- ScZrRuCo (F-43m): WC average DOS within approximately ±0.2 eV of the Fermi level 0.511 states/eV per atom, average band velocity magnitude at E_F 3.464 10⁵ m/s
- BaSe3 (C2/m): r²SCAN+D3(BJ)-ATM+SOC (remark: doubtful: it includes the strain energy of another functional's geometry) ΔE (vs. P4̄21m phase) 96.96 meV per atom
- titanium(II) sulfide (TiS) (P6̄m2, no. 187), shear strain of +2.25% between the [11̄00] and [0001] directions: MACE-MPA-0 (machine-learned potential) E_strain 2.549 meV per atom, shear stress τ 2.426 GPa
- LaMnAsO₆ (P312, no. 149): DFT (r2SCAN) (remark: without LO-TO splitting) highest optical phonon frequency at Γ 729 cm^-1
- ScNiAl₂ (Cmcm, no. 63): DFT (r2SCAN) unit-cell parameter a 3.985 Å, cell length b 9.515 Å, c 6.657 Å, density 4.148 g cm⁻³, average distance from each atom to its closest neighbor 2.467 Å
- NaTlFe2Se4 (C2): DFT-PBEsol density 5.758 g cm⁻³, average distance from each atom to its closest neighbor 2.503 Å, unit-cell parameter a 7.108 Å, cell length b 11.01 Å, c 5.322 Å, cell angle beta (conventional cell) 114.9 °
- YScV₂O₈ (I4̄, no. 82): PET-OMAD-S (machine-learned potential) polycrystalline shear wave velocity 3.519 km/s, Debye temperature from elastic constants 530.0 K
- RbKAu₂SeS (Amm2, no. 38), -0.5% (001) biaxial strain: DFT-PBEsol atomic volume 29.3 A^3/atom
- Li₂ClI (I4̄2d, no. 122): DFT (r2SCAN) unit-cell parameter a 5.940 Å, c 11.86 Å, density 2.797 g cm⁻³, average distance from each atom to its closest neighbor 2.492 Å, average bond length from Li to its 2 closest atoms 2.399 Å
- Ti₄RuPd (P4/mmm, no. 123), -3% biaxial strain parallel to (001), zero out-of-plane strain: HISS (remark: without LO-TO splitting) highest optical phonon frequency at Γ 387 cm^-1
- wurtzite cadmium selenide, -0.8% (112̄0) biaxial strain: DFT-PBEsol frequency of the lowest Γ-point optical mode (negative values denote imaginary frequencies) 28.73 cm^-1, lattice thermal conductivity at 300 K, averaged over x, y and z 7.104 W/mK, phonon thermal conductivity perpendicular to the c-axis at 300 K 6.890 W/mK, c-axis component of the lattice thermal conductivity tensor at 300 K 7.531 W/mK, average lattice thermal conductivity of the isotopically pure crystal at 300 K 7.297 W/mK [experimental value: unstrained CdSe (hexagonal, P63mc): thermal conductivity 6.9 W/(m K) (single crystal, along c); unstrained CdSe (hexagonal, point group 6mm, P63mc): thermal conductivity 6.2 W/(m K) (single crystal, in the basal plane, 293 K); unstrained CdSe (wurtzite, P63mc): thermal conductivity 6.2 W/(m K) (single crystal)]
- CoPt₃ (I4/mmm, no. 139): PET-OMat-S (machine-learned potential) ΔH_f -0.05 eV per atom
- CsAcO2 (P63/mmc): LDA (VWN) (remark: doubtful) effective mass of electrons 0.57 m₀
- MgCuZnCdSe₄ (I4̄, no. 82), P = 2 GPa: GAM atomic volume 25.5 A^3/atom
- AuBiOTe (Cmme, no. 67), P = 4.5 GPa: MS2 average DOS within approximately ±0.2 eV of the Fermi level 0.022 states/eV per atom
- cubic SrRuO3 (Pm-3m): SCAN average DOS within approximately ±0.4 eV of the Fermi level 0.260 states/eV per atom, spin polarisation in the vicinity of the Fermi level -73.30 %, maximum site-projected spin moment 1.384 μB [experimental value: SrRuO3 (Pnma): ordered moment 1.4 μB (for Ru, neutron powder diffraction)]
- GaAlN₂ (I4̄2d, no. 122): DFT-PBEsol atomic volume 10.9 A^3/atom
- MgCdS₂ (R3m, no. 160), uniaxially strained by +0.5% along [0001]: WC calculated energy band gap 1.91 eV
- NbSn2S2Se4 (P3m1): TASK average DOS within approximately ±0.2 eV of the Fermi level 0.253 states/eV per atom
- CsRbMg3SiAs4 (P2), +3% shear strain between [010] and [100]: DFT-PBEsol E_strain 1.931 meV per atom, shear stress τ 0.763 GPa
- titanium trisulfide (TiS₃) (Cmcm, no. 63), -0.75% (010) biaxial strain: DFT (LDA) E_strain 0.993 meV per atom, mean in-plane stress σ_∥ (positive = tensile) -1.217 GPa
- CaNbNO₂ (P4mm, no. 99): DFT (r2SCAN) ΔH_f -2.54 eV per atom
- SbRh₃ (Pm3̄m, no. 221), +2.4% (001) biaxial strain: PET-OMat-S (machine-learned potential) frequency of the lowest Γ-point optical mode (negative values denote imaginary frequencies) 93.54 cm^-1
- Sr₂PdSn₃ (Cm, no. 8): rev-vdW-DF2 ΔH_f -0.57 eV per atom
- Cu₂InGa (P4/mmm, no. 123): optPBE-vdW (remark: doubtful) average band velocity magnitude at E_F 9.161 10⁵ m/s
- Sc₂B₃N₅ (Imm2, no. 44): r²SCAN+SOC calculated energy band gap 0.00 eV
- InGa₆P₅As₂ (R3m, no. 160): r²SCAN+rVV10 hole conductivity effective mass (directional harmonic mean) 0.272 m₀
- MgAg2GeTe4 (I-42m): DFT (r2SCAN) atomic volume 32.0 A^3/atom
- TaRuIrAl (Pmmm, no. 47): HSEsol average DOS within approximately ±0.2 eV of the Fermi level 0.342 states/eV per atom, average band velocity magnitude at E_F 6.091 10⁵ m/s
- Al₆PAs₅ (C222, no. 21), +1.5% biaxial strain parallel to (001), zero out-of-plane strain: DD-r²SCANH calculated energy band gap 2.22 eV
- Ti2Au2In3Ga (Fmmm): hybrid DFT (HSE06) average DOS within approximately ±0.4 eV of the Fermi level 0.437 states/eV per atom, isotropic shear modulus μ (Hill approximation) 44.17 GPa, Hill-averaged Young's modulus 117.2 GPa, ω_max(Γ) of the simulation cell 253.2 cm^-1, mixing enthalpy with respect to P4/mmm TiAuIn₂ and P4/mmm TiAuGa₂ 25.36 meV per atom, Hill-averaged Poisson ratio 0.326
- AgCuIn (I4mm, no. 107), -3% (100) biaxial strain: DFT-PBEsol (remark: without LO-TO splitting) highest optical phonon frequency at Γ 173 cm^-1